PET-OMat-S (machine-learned potential) run on In2AlAs2Sb [#44], ε_biax = +2.4% in the (010) plane finished: elastic strain energy = 10.21 meV per atom, average of the two in-plane principal stresses (tension taken as positive) = 2.241 GPa
MACE-MPA-0+D3(BJ) (machine-learned potential) run on BaO6BrCl [Cc], +2.4% biaxial strain in the (010) plane finished: V/N = 18.1 Å^3/atom
GGA-PBE run on Zr3CN [#161] finished: V/N = 15.0 Å^3/atom
GGA-PBEsol run on In3GaN2As2 [#115], ε_biax = +1% in the (100) plane finished: DOS near EF (about ±0.4 eV) = 0.184 states/eV per atom, elastic strain energy = 0.557 meV per atom, average of the two in-plane principal stresses (tension taken as positive) = 0.752 GPa
PBE+D3(BJ) run on Hf2S3Se [#156], ε_biax = +3% in the (0001) plane finished: out-of-plane strain normal to (0001) = -1.316 %
r²SCAN run on SnSSe, sheet finished: calculated minimum direct band gap = 1.194 eV
GGA-PBE run on GaAl3O6 [#8] finished: calculated band gap Eg = 3.55 eV; vs expt.: GaAl3O6 (alloy, R-3c): band gap = 7.88 eV (film, XPS energy-loss onset)
GGA-PBE run on scandium phosphate [#82], biaxially strained by +2.4% in the (001) plane, cell otherwise fixed (remark: doubtful) finished: hole effective mass (harmonic mean over directions) = 2.096 m0
GGA-PBE run on B1 rubidium fluoride finished: G_VRH = 13.29 GPa, modulus of elasticity (Hill average) = 33.89 GPa, elastic tensor component C11 = 50.14 GPa, elastic tensor component C12 = 12.67 GPa, elastic tensor component C44 = 10.53 GPa; vs expt.: shear modulus = 13 GPa (rocksalt), Young's modulus = 33.35 GPa (NaCl structure, polycrystal, 298 K, Voigt-Reuss-Hill average of single-crystal constants, from single-crystal elastic constants), C11 = 55.25 GPa (NaCl structure, single crystal, 298 K, adiabatic, ultrasonic), C12 = 14 GPa (295 K), C44 = 9.25 GPa (rocksalt)
MACE-MPA-0 (machine-learned potential) run on PbTi2SnS6 [#123] finished: heat of formation = -0.73 eV atom⁻¹
PET-OMAD-S+D3(BJ) (machine-learned potential) run on B2Al2P3As [Amm2] finished: V/N = 15.8 Å^3/atom
MACE-MPA-0 (machine-learned potential) run on CoNi4Si10 [R-3m] finished: lowest optical-branch frequency at the BZ center (negative for an imaginary mode) = 58.31 1/cm
GGA-PBE run on GaBAs2 [#115] finished: V/N = 18.5 Å^3/atom
r2SCAN+rVV10 run on Sc2CaHfO6 [R-3], at 3 GPa finished: hole effective mass (harmonic mean over directions) = 3.191 m0
PBEsol0 run on Hf3TiO8 [#123] finished: calculated band gap Eg = 3.58 eV
GGA-PBEsol run on Rb4CdAsP [R3m] (remark: doubtful) finished: average ε∞ = 5.203, long-wavelength refractive index n∞ averaged over polarisation directions = 2.281
HSE06@PBE run on Na3ZnCl5 [#140] finished: calculated band gap Eg = 5.01 eV
vdW-DF-cx run on MgNbMo2 [#10] finished: DOS near EF (about ±0.2 eV) = 0.735 states/eV per atom, Fermi velocity averaged over the Fermi surface = 4.029 10⁵ m/s
revTPSS run on bismuth telluride, isolated sheet finished: ionization energy = 5.48 eV
vdW-DF-cx run on MnP-type FeAs [Pnma] (remark: doubtful) finished: DOS near EF (about ±0.2 eV) = 0.344 states/eV per atom
PET-OMat-S (machine-learned potential) run on MgZnSn2O6 [#146], ε_biax = +1% in the (0001) plane finished: elastic strain energy = 2.341 meV per atom, average of the two in-plane principal stresses (tension taken as positive) = 3.165 GPa
B3LYP run on ZrO2 [Pnma], on the lattice of TiO2 finished: calculated band gap Eg = 6.49 eV; vs expt.: ZrO2 (phase not stated): band gap = 5.8 eV (gate oxide)
PET-OMat-S (machine-learned potential) run on Cd4Pb2S3Se3 [#156] (remark: without LO-TO splitting) finished: top zone-centre optical mode = 264 1/cm
r²SCAN run on WSnS4 [#74], +1% [010] uniaxial strain finished: V/N = 23.0 Å^3/atom